Computed values

We ran PBE on a sheet of Nb2SnMoS8 (+0.8% uniaxial strain along a shortest lattice vector) and found that its density of electronic states g(E) within roughly 0.2 eV on either side of the Fermi level is 0.404 states/eV per atom, its energy difference ΔE with respect to the unstrained lattice is 0.393 meV atom⁻¹ and its 2D uniaxial stress σ (positive in tension) is 0.504 N/m.

We ran r2SCAN on beta-Si3N4 (P6_3/m) (at 10 gigapascals) (remark: without LO-TO splitting) and found that its highest-frequency Γ mode without LO–TO splitting is 1114 cm⁻¹. Measurements on Si3N4 (P63/m) at ambient pressure find a highest zone-centre phonon of 1047 cm⁻¹ (Raman).

We ran PET-MAD-S 1.6 (machine-learned potential) on Ta3Ru5B2 (P4/mbm) (uniaxial [110] strain of -3.6%, laterally clamped) and found that its energy difference ΔE with respect to the unstrained lattice is 24.83 meV atom⁻¹ and its uniaxial normal stress (compression negative) is -17.24 GPa.

We ran PBEsol on an atomically thin sheet of VS2 (strained +1.6% along both in-plane axes) and found that its calculated bandgap is 0.00 eV.

We ran MACE-MPA-0 (machine-learned potential) on TaNbC (P-3m1) and found that its mean atomic volume is 13.9 Å³/atom.

When K2NiF4-type Ba2ZrO4 is calculated with PBEsol (remark: doubtful), the ⟨d⟩ from the Zr site to its 6 NNs is 2.092 Å.

We ran TPSS on ScAlO3 (R3m) and found that its electron band mass is 2.33 mₑ.

We ran PET-OMat-S (machine-learned potential) on ZrIr6Ge3Si3 (P-6m2) and found that its softest optical mode frequency at q = 0 (negative if unstable) is -129.5 cm⁻¹.